Simulation summary

formula; symmetry; case; theory; remark; result; experiment
NaSe; No. 160; -; hybrid DFT (HSE06); -; "lattice constant a 4.639 Å; lattice constant c 16.72 Å; density 3.260 g/cm³; mean distance to the nearest neighbour 2.695 Å"; NaSe (Li2O2 type, P63/mmc): density 3.35 g/cm³
ordered Sc₀.₂₅In₀.₅Al₀.₂₅N; No. 166; -; DFT-PBEsol; -; "lowest optical phonon at the zone centre (negative if imaginary) 93.61 cm⁻¹; mean electronic relative permittivity 8.395; mean lattice thermal conductivity at 300 K 6.832 W/(m K); lattice thermal conductivity across the c axis at 300 K 7.455 W/(m K); lattice thermal conductivity along the c axis at 300 K 5.587 W/(m K); mean lattice thermal conductivity at 300 K with a single isotope of each element 6.837 W/(m K)"; -
MgHg₂Cl₆; No. 12; -; rVV10; -; "shear modulus (Hill average) 7.59 GPa; Young's modulus (Hill average) 20.59 GPa; Poisson's ratio (Hill average) 0.357"; -
ordered Ba₀.₅Sr₀.₅AlGaO₄; No. 147; under biaxial strain of -0.5% in the (0001) plane; WC; -; "energy relative to the unstrained cell 0.477 meV/atom; mean in-plane stress, positive in tension -1.105 GPa"; -
In2Se2BrI; Cm; -; DFT (LDA); "doubtful: it relaxed to a cell whose proportions differ from the given one's by over 8%; without LO-TO splitting"; highest zone-center phonon 229 cm⁻¹; -
MgSc₃Ir₂; No. 123; -; hybrid DFT (HSE06); -; lowest optical phonon at the zone centre (negative if imaginary) 70.42 cm⁻¹; -
CaFePtSi₂; No. 119; -; HSE12; -; calculated band gap 0.0 eV; -
cubic BaF₂; No. 225; under biaxial strain of -1.6% in the (110) plane; PET-OMat-S (machine-learned potential); -; volume 20 Å³ per atom; unstrained BaF2 (Fm-3m): volume 19.86 Å³/atom (diffraction)
RbLaO₂; No. 166; -; LAK; -; calculated smallest direct gap 3.806 eV; -
TaPt; Amm2; on the lattice of MoPt; DFT (LDA); -; calculated band gap 0.0 eV; unstrained TaPt (phase not stated): band gap 0 eV (a metal, no gap)
GaTaO₄; No. 12; -; DFT-PBEsol; -; static dielectric constant 14; -
TaVCSe2; P3m1; on the lattice of TaNbCSe2; r²SCAN+D3(BJ); -; lowest optical phonon at the zone centre (negative if imaginary) 100.2 cm⁻¹; -